DFT results

Al6C3N2 (R-3m), chlorine on the nitrogen site, 1 in 6 by DFT (PBE) (remark: doubtful: the moment doesn't fit the electron count, so bands are partly filled on this k-mesh) -> net μ_spin per cell 1.079 μB, max. atomic spin moment m_s 0.020 μB
TaNbSi4 (P2), Al substituting for Si (site 1 of 8), 4.17% Al by DFT (r2SCAN) -> lattice constant a 4.794 Å, b-axis length 8.295 Å, c-axis length 6.588 Å, average distance from the impurity site to the 14 nearest atoms 2.857 Å, relative change in volume per atom 0.501 %
calcite CaCO3, neutral vacancy on the oxygen sublattice, 40-atom cell, from the pure elements by DFT-LDA (remark: doubtful: it includes the strain energy of another functional's geometry) -> ΔE_f 5.52 eV
Al2Zr4CN (P-3m1), neutral native aluminum interstitial, 32-atom cell by DFT-LDA -> near-Fermi-level density of states (DOS, window half-width ≈ 0.4 eV) 0.366 states/eV per atom
Rh2O3(II)-type In2O3, fluorine on the oxygen site (site 1 of 2), 1 in 24 by DFT (r2SCAN) -> lattice constant a 8.027 Å, b-axis length 5.537 Å, c-axis length 5.636 Å, average distance from the impurity site to the 4 nearest atoms 2.343 Å, relative change in volume per atom 1.472 %
magnesium zinc oxide Mg2ZnO3 (C2/c), indium on the zinc site, 1 in 6 by DFT (PBEsol) (remark: doubtful: it includes the strain energy of another functional's geometry) -> energy of substitution 2.15 eV
CuCo4AlSe8 (F-43m) by mBJ -> theoretical largest gap near E_F 0.845 eV, theoretical E_gap (HOMO-LUMO) 0.845 eV
rock-salt BaS by DFT (PBEsol) -> lattice constant a 6.331 Å, theoretical density 4.434 g/cm³, nearest-neighbor distance averaged over all atoms 3.165 Å, mean bond length at the S site for 6-fold coordination 3.165 Å [experiment: a = 6.38 Å (cF8), density 4.33 g/cm³ (cubic, theoretical density)]
Zr2HfCN2 (I4mm) by DFT (PBE) (remark: without LO-TO splitting) -> top zone-centre optical mode 554 1/cm
magnesium zinc oxide MgZnO2 (P3m1) by HSE06@PBE -> theoretical electronic band gap 3.58 eV [experiment: MgZnO2 (alloy, P63mc): band gap 4.5 eV (film)]
In2Ga4PSb5 (Pm), neutral Sb-on-In antisite (next to 1 P and 3 Sb), 24-atom cell by r²SCAN+SOC -> near-Fermi-level density of states (DOS, window half-width ≈ 0.4 eV) 0.154 states/eV per atom
Pb4TeSSe2 (I4/mmm) by DFT (PBE) (remark: doubtful: the gap is so narrow that the bands may be inverted) -> conduction-band effective mass 0.13 mₑ
molybdenum rhenium sulfide MoReS4 (Cm) by optB88-vdW -> E_f -0.78 eV/atom
lithium aluminum selenide LiAlSe2 (R-3m), neutral vacancy on the selenium sublattice, 28-atom cell, from the pure elements by PBE+D2 (remark: doubtful: it includes the strain energy of another functional's geometry) -> ΔE_f 3.60 eV
lanthanum copper germanide LaCuGe (P6_3/mmc), (11-20) slab, 6.4 Å film by DFT (PBE) -> near-Fermi-level density of states (DOS, window half-width ≈ 0.2 eV) 0.843 states/eV per atom
Si3P4 (I-43d), neutral vacancy on the silicon sublattice, 28-atom cell by PBE+D3 (remark: doubtful: the average over energy may be far from the value at the Fermi level itself, and can even change the other way) -> near-Fermi-level density of states (DOS, window half-width ≈ 0.4 eV) 0.305 states/eV per atom
PbFCl-type PrOCl (P4/nmm) by DFT (PBE) -> max. atomic spin moment m_s 1.909 μB
CoIrGa6 intermetallic (Pmn2_1) by revPBE -> E_f -0.27 eV/atom
tungsten molybdenum carbide WMoC (Pnc2) by PET-MAD-S 1.6 (machine-learned potential) -> compression modulus 294 GPa
Zr2SnPtS8 (C2/m), sheet, 2 layers by PBE0@PBE -> theoretical electronic band gap 2.60 eV
hafnium vanadium germanide HfVGe (I4/mmm), (001) slab, 21.6 Å film by DFT (PBE) -> workfunction 3.13 eV
LaSO (Cmce), (110) surface, 10.7 Å film by DFT-LDA (remark: doubtful: it includes the strain energy of another functional's geometry) -> γ_surf 1.19 J/m^2
In4PSb3 (P-4m2) by DFT (PBEsol) -> theoretical E_gap (HOMO-LUMO) 0.000 eV
SbSI (Pnma), arsenic on the sulfur site, 1 in 8 by PBE+D3(BJ) -> net μ_spin per cell 0.997 μB, max. atomic spin moment m_s 0.161 μB
zirconium titanium oxide ZrTiO4 (C2/m) by DFT (PBE) -> lattice constant a 11.07 Å, b-axis length 3.964 Å, c-axis length 7.740 Å, theoretical density 4.235 g/cm³, nearest-neighbor distance averaged over all atoms 1.957 Å, interaxial angle β in the conventional cell 110.4 degrees [experiment: ZrTiO4 (orthorhombic, Pbcn): density 5.15 g/cm³ (theoretical density from unit cell)]
K6Cl5Br (P2/m) by DFT (PBE) -> conduction-band effective mass 0.44 mₑ
HfTiGe2 (Amm2), (010) surface, 7.6 Å film by DFT-LDA -> workfunction 3.86 eV
magnesium cadmium zinc oxide MgCdZn2O4 (Cm) by HSE06@PBE -> theoretical E_g (direct) 2.465 eV
SiGe (P3m1), neutral Ge-on-Si antisite (site 2 of 4), 32-atom cell, Ge-rich by PET-OMat-S (machine-learned potential) -> ΔE_f 0.05 eV
RhCo2Ni intermetallic (Pmm2), ruthenium on the cobalt site (next to 6 Co, 2 Ni and 4 Rh), 25% Ru by DFT-LDA -> near-Fermi-level density of states (DOS, window half-width ≈ 0.4 eV) 1.464 states/eV per atom, spin polarization P close to the Fermi level -12.70 %, net μ_spin per cell 7.171 μB, max. atomic spin moment m_s 1.587 μB
FeCoSi4 (R-3m), (11-20) surface, 5.6 Å film by DFT (PBE) (remark: doubtful) -> theoretical electronic band gap 0.00 eV
niobium carbide NbC (P6_3/mmc) by DFT (r2SCAN) -> average volume per atom 11.2 A^3/atom [experiment: NbC (Fm-3m): volume 11.16 Å³/atom (diffraction)]